DFT results

HSE06 predicts that orthorhombic Ta4WMoCu2 [Amm2] has a calculated bandgap energy of 0.0 eV. When PbS0.5Se0.5 (alloy, Fm-3m) at ambient pressure is measured, the band gap is 0.33 eV (300 K). DSH gives tetragonal Pb2SSe [I41/amd] (3 GPa) a calculated bandgap energy of 0.3 eV. HSE06 predicts that rhombohedral SrMg2Rh [R3m] has a calculated bandgap energy of 0.0 eV. HSE06 predicts that cubic Ba2RuInO6 [Fm-3m] (remark: not the ground state) has a calculated bandgap energy of 2.4 eV. PBE0 gives orthorhombic Al3B2As5 [Imm2] (+3% biaxial strain in (100), no Poisson relaxation) a calculated bandgap energy of 2.0 eV. r2SCAN predicts that monoclinic Ca2SnGeSe4 [P2/m] (-2.25% biaxial strain in (001), no Poisson relaxation) has a calculated bandgap energy of 1.2 eV. r²SCAN+rVV10 predicts that BaMgO2 [P4/nmm] has a calculated bandgap energy of 3.2 eV. HSE06 gives orthorhombic RhPt5 [Cmmm] (+3% biaxial strain in (010), no Poisson relaxation) a calculated bandgap energy of 0.0 eV. HSEsol predicts that orthorhombic CaMgAuAl [Cmc21] has a calculated bandgap energy of 0.0 eV. PBEsol0 predicts that orthorhombic Hg2ZnSeTe2 [Imm2] (1.5 GPa) has a calculated bandgap energy of 0.9 eV. PBEsol0 predicts that tetragonal CsNaCdS2 [I-4m2] has a calculated bandgap energy of 3.4 eV. PBEsol predicts that cubic WAl3 [Pm-3m] (in the TiAl3 lattice) has a calculated bandgap energy of 0.0 eV. DD-RSH-CAM gives monoclinic Sn5SiN8 [Pm] a calculated bandgap energy of 2.2 eV. In the lab, CuYO2 (phase not stated) shows an optical gap of 3.5 eV. optPBE-vdW gives monoclinic CuYO2 [C2/m] a calculated bandgap energy of 2.7 eV. SCAN+rVV10 gives hexagonal Cs2Ag2SeTe [P-6m2] a calculated bandgap energy of 0.2 eV. PBEsol gives orthorhombic TiSi3C4 [Pmm2] (biaxially strained by +1% in the (001) plane) a calculated bandgap energy of 1.3 eV. Experimentally, unstrained CuAlTe2 (I-42d) has a band gap of 2.06 eV (approximate). HSE06 gives tetragonal CuAlTe2 [I-42d] (biaxially strained by -0.8% in the (001) plane) a calculated bandgap energy of 2.3 eV. PBEsol gives hexagonal YSeF [P63/mmc] a calculated bandgap energy of 1.6 eV. OFR2 gives MnGaGe [Fmmm] a calculated bandgap energy of 0.0 eV. HSE06 predicts that monoclinic Y2Pt2Cd [C2/m] has a calculated bandgap energy of 0.0 eV. BLYP gives orthorhombic MoCuAl [Fmmm] a calculated bandgap energy of 0.0 eV. LDA predicts that tetragonal Ge3Si2C [I-4m2] (biaxially strained by +0.5% in the (001) plane) has a calculated bandgap energy of 0.0 eV. Measurements on unstrained In2O3 (cubic bixbyite, Ia-3) find an optical gap of 3.75 eV. r2SCAN predicts that bixbyite In2O3 [Ia-3] (biaxially strained by -1.5% in the (111) plane) has a calculated bandgap energy of 1.7 eV. r2SCAN predicts that tetragonal LiAgAl2Se4 [I-42m] (under +1.8% shear between [110] and [001]) has a calculated bandgap energy of 2.1 eV.